orthorhombic Li₃CrMnP₂ (Pmm2) by DFT (r2SCAN) → calculated band-gap energy 0.26 eV
tetragonal CaB₂C₂ (I4/mcm) by hybrid DFT (HSE06) → calculated band-gap energy 1.00 eV
RbGeH3 (P21/m) by DD-RSH-CAM with spin-orbit coupling → calculated band-gap energy 4.28 eV
tetragonal Rb₂NaLiTe₂ (P4̄m2) by hybrid DFT (HSE06) → calculated band-gap energy 2.99 eV
trigonal PaOsP (P3̄m1) by DFT (r2SCAN) → calculated band-gap energy 0.00 eV
rhombohedral Ca₂Rh₃As (R3̄m) by r2SCAN+rVV10 → calculated band-gap energy 0.00 eV
tetragonal NaMn₂F₆ (P4₂/mnm) by DFT (PBE) → calculated band-gap energy 0.00 eV
rock-salt AgCl by hybrid DFT (HSE06) → calculated band-gap energy 2.40 eV; vs experimental value: band gap 3.0 eV
CaAlSiN3 (P21) by hybrid DFT (HSE06) → calculated band-gap energy 4.74 eV; vs experimental value: CaAlSiN3 (Cmc21): optical gap 5.3 eV (powder, absorption edge, approximate, diffuse reflection)
HgAu2SeS (Cm) by hybrid DFT (HSE06) → calculated band-gap energy 0.95 eV
cubic Ti₄H₅ (P4̄3m) by DFT (r2SCAN) → calculated band-gap energy 0.00 eV
rhombohedral TlLuSe₂ (R3̄m) by DD-RSH-CAM with spin-orbit coupling → calculated band-gap energy 1.47 eV
orthorhombic LiLuOF₂ (Cmcm) by hybrid DFT (HSE06) → calculated band-gap energy 6.59 eV
trigonal NaHfON (P3m1) by hybrid DFT (HSE06) → calculated band-gap energy 4.72 eV
monoclinic Ag₃BiI₆ (C2) by hybrid DFT (HSE06) → calculated band-gap energy 2.75 eV
corundum-type Mg₄Ta₂O₉ by DD-r2SCANH with spin-orbit coupling → calculated band-gap energy 7.29 eV
Mg2C3 (C2/m) by DFT (r2SCAN) → calculated band-gap energy 1.86 eV
YBr (C2/m) by r2SCAN+rVV10 → calculated band-gap energy 0.00 eV
rhombohedral CaSnN₂ (R3̄m) by DFT (PBE) → calculated band-gap energy 1.45 eV; vs experimental value: band gap 2.3 eV (UV-vis diffuse reflectance)
tetragonal K₂NaMoO₃F₃ (P4₂nm) by hybrid DFT (HSE06) → calculated band-gap energy 4.65 eV
RbLi2As (Pmmn) by hybrid DFT (HSE06) → calculated band-gap energy 1.24 eV
tetragonal BaCuO (I4/mmm) by DFT (PBE) → calculated band-gap energy 0.00 eV
monoclinic Mn₂Co₂As₃S (Pm) by DFT (PBE) → calculated band-gap energy 0.00 eV
orthorhombic Sr₂PtH₆ (Cmce) by hybrid DFT (HSE06) → calculated band-gap energy 2.06 eV